First-principles data

Compound  Symmetry  System  Theory  Remark  Result  measured
NaZn3Al  P6/mmm  -  DFT (PBE)  -  calculated band gap 0.00 eV  -
wurtzite CdTe  -  under uniaxial strain of +1.5% in the [1-100] direction, other dimensions fixed  DFT (PBE)  -  lowest optical phonon at the zone centre (negative if imaginary) 27.74 cm⁻¹  -
AsRbSZn2  I-4m2  -  PET-MAD-S 1.6 (machine-learned potential)  -  volume 26.7 Å³/atom  -
YScAlN3  P3m1  +1.5% biaxial strain in the (0001) plane, other dimensions held  GW (G₀W₀@PBE)  -  calculated band gap 1.14 eV  -
Al2Ni  P-3m1  -  rVV10  -  volume 13.9 Å³/atom  -
zinc-blende ZnSe  F-43m  -  DFT (PBE)  -  calculated band gap 1.14 eV  band gap 2.82 eV
Au3Cu4  Imm2  biaxially strained by -2% in the (001) plane  PET-OMAD-S (machine-learned potential)  -  energy relative to the unstrained cell 4.116 meV/atom; mean in-plane stress, positive in tension -2.366 GPa  -
NbV4Si3  I4/mcm  +3.6% biaxial strain in the (001) plane, other dimensions held  r2SCAN meta-GGA  doubtful  energy relative to the unstrained cell 51.57 meV/atom  -